Simulation summary

| formula | space group | case | theory | result | measured |
|---|---|---|---|---|---|
| zinc-blende ZnS | - | - | r²SCAN | lattice parameter a 5.389 Å; crystal density 4.135 g/cm³; average nearest-neighbor distance 2.334 Å; shortest S–X distance (X in the first shell) 2.334 Å; d_max from S to its first coordination shell 2.334 Å | a = 5.409 Å (zincblende, pure end member of linear composition fit), density = 4.1 g/cm³ (sphalerite) |
| rhombohedral barium bismuthate | R-3, no. 148 | - | HSE06 | lattice parameter a 6.175 Å; c 14.93 Å; crystal density 7.969 g/cm³; average nearest-neighbor distance 2.249 Å; avg. distance from Bi to its 6 NNs 2.206 Å | a = 6.179, c = 15.039 Å (diffraction); BaBiO3 (orthorhombic): density = 7.88 g/cm³ |
| tetragonal CdSiN2 | I-42d, no. 122 | - | r²SCAN | lattice parameter a 4.812 Å; c 8.165 Å; crystal density 5.920 g/cm³; average nearest-neighbor distance 1.882 Å | - |
| orthorhombic Cd3Be2STe4 | Imm2, no. 44 | at 8 GPa | r²SCAN | lattice parameter a 4.033 Å; b 20.45 Å; c 5.874 Å; crystal density 6.155 g/cm³; average nearest-neighbor distance 2.350 Å; shortest Cd–X distance (X in the first shell) 2.499 Å | - |
| rhombohedral PtTe | R-3m, no. 166 | - | r²SCAN+rVV10 | lattice parameter a 3.961 Å; c 20.27 Å; crystal density 11.68 g/cm³; average nearest-neighbor distance 2.600 Å | a = 3.961, c = 19.815 Å (ZrCl-type rhombohedral, 200 K, hexagonal setting, single crystal x-ray diffraction) |
| CdZn3Te4 | Pmm2 | - | r²SCAN | lattice parameter a 4.390 Å; b 8.812 Å; c 6.230 Å; crystal density 5.643 g/cm³; average nearest-neighbor distance 2.672 Å | - |
| 1T-palladium diselenide | - | -2% strain applied along the [0001] axis | r²SCAN | lattice parameter a 3.771 Å; c 4.929 Å; crystal density 7.232 g/cm³; average nearest-neighbor distance 2.529 Å; shortest Pd–X distance (X in the first shell) 2.529 Å; d_max from Pd to its first coordination shell 2.529 Å | unstrained PdSe2 (distorted pyrite-type orthorhombic, Pbca): density = 6.77 g/cm³ |
| rhombohedral ScTlF6 | R-3, no. 148 | +1.2% strain applied along the [0001] axis | r²SCAN | lattice parameter a 5.322 Å; c 14.89 Å; crystal density 4.955 g/cm³; average nearest-neighbor distance 2.038 Å; shortest F–X distance (X in the first shell) 2.019 Å; d_max from F to its first coordination shell 2.166 Å | - |